Calculated properties

MgHgTe2 (I-42d); r²SCAN+rVV10 (remark: no self-trapped carrier was found); self-trapping energy E_ST of a hole: 0.00 eV
half-Heusler TmNiSb; r²SCAN+rVV10; V/N: 20.1 A^3/atom; vs lab value: volume 20.26 Å³/atom (diffraction)
tetragonal LaBiOSe2 (P4/nmm); r²SCAN+D4; V/N: 25.0 A^3/atom
tetragonal Mg2HgCdSe4 (P-4m2), (001) surface; r²SCAN+rVV10 (remark: may be polar); surface formation energy: 1.33 J m-2
LuAu2 (I4/mmm); DFT (r2SCAN); V/N: 19.9 A^3/atom
monoclinic Fe2Co13 (C2/m); DFT (r2SCAN); shear modulus: 107 GPa; Young's modulus of elasticity: 273 GPa
monoclinic Rh7Ir3 (C2/m); DFT (r2SCAN); net spin moment: 0.00 μB/atom
monoclinic Co32B31Cl (Pm), no spin; DFT (r2SCAN); ΔH_f: -0.18 eV atom⁻¹
cubic GaSi28C3 (I-43m); B3LYP; ΔH_f: 0.18 eV atom⁻¹
Ba2TiO4 (P21/c); hybrid DFT (HSE06); calculated min. direct gap: 5.87 eV
monoclinic Ba2SiTe4 (P21/m), (10-1) surface; r²SCAN+rVV10; electron affinity (semilocal DFT): 2.75 eV; ionization potential (semilocal DFT): 4.16 eV
rutile-type WO2; DFT (r2SCAN); V/N: 11.0 A^3/atom; vs lab value: WO2 (P21/c): volume 11.09 Å³/atom (diffraction)
rhombohedral ZrCl (R-3m), (0001) surface; r²SCAN+D4; electron work function: 3.79 eV
cubic Bi3Pt3O11 (Pn-3); DFT (r2SCAN); net spin moment: 0.00 μB/atom
hexagonal SrPd2Ag3 (P6/mmm), (11-21) surface; DFT (r2SCAN); electron work function: 3.81 eV
rhombohedral GaAl3O6 (R-3); r²SCAN+rVV10; elongation ratio of the Wulff shape: 1; flatness of the equilibrium crystal habit: 1.161; proportion of the equilibrium particle surface occupied by the dominant facet type: 32 %; area-averaged γ of the equilibrium crystal shape (ECS): 2.05 J m-2; formation energy ΔE_f for a 5 nm crystallite: -2.911 eV atom⁻¹; ECS sphericity: 0.94
orthorhombic Ba2CdSe3 (Pnma); r²SCAN+rVV10; electron DOS mass: 0.28 mₑ; valence-band DOS effective mass: 1.44 mₑ; minimum CB to CB+1 separation ΔE_min around the CBM: 0.07 eV; m*_e along the lightest axis: 0.20 mₑ; electron effective mass in the heaviest direction: 0.41 mₑ; abs(E_c↑ − E_c↓): 0.00 eV
monoclinic MgAl10O16 (Cm), (11-1) surface; DFT (r2SCAN); surface formation energy: 1.31 J m-2
orthorhombic Cd2ZnTe2Se (Cmc21), (100) surface; r²SCAN+rVV10; ionization energy: 5.68 eV
orthorhombic LaNiSi2 (Cmcm), (111) surface, no spin; DFT (r2SCAN); electron work function: 3.75 eV
tetragonal Ca3Ta2O8 (I41/a); hybrid DFT (HSE06); calculated min. direct gap: 5.87 eV; calculated SOC-corrected band gap: 5.83 eV
Cs4Sc4TaP7S28 (P1); HSEsol; V/N: 26.4 A^3/atom
trigonal Fe3Al2Ge (P-3m1), (10-10) surface; DFT (r2SCAN); surface formation energy: 1.70 J m-2
hexagonal elpasolite Cs2NaCrF6; r²SCAN+rVV10; ρ: 4.58 g/cc; formation energy with respect to competing phases: -48 meV/atom; cohesion energy: 4.38 eV atom⁻¹
monoclinic Pd16B3 (C2/c), interstitial hydrogen; DFT (r2SCAN); H binding energy (one added atom): 0.13 eV; V(host + one H atom) − V(host): 3.8 Å³; ΔM_tot of the cell on adding one H atom: 0.00 μ_B
tetragonal LiRhSn4 (I4/mcm); r²SCAN+rVV10; ΔH_f: -0.36 eV atom⁻¹
orthorhombic K2NaInSb2 (Cmce); hybrid DFT (HSE06); calculated bandgap energy: 1.19 eV
phi-AgIn2 (I4/mcm); r²SCAN+rVV10; ΔH_f: -0.05 eV atom⁻¹
trigonal Li2TeCl6 (P-31m); hybrid DFT (HSE06); calculated bandgap energy: 3.42 eV
orthorhombic Co2NiSi2 (Pmma); DFT (r2SCAN) (remark: the magnetic order is undecided); net spin moment: 0.10 μB/atom
monoclinic Ca2HoTaO6 (P21/c); hybrid DFT (HSE06); ΔH_f: -3.30 eV atom⁻¹
hexagonal Ti3Al (P63/mmc), (10-10) surface; DFT (r2SCAN); surface formation energy: 2.21 J m-2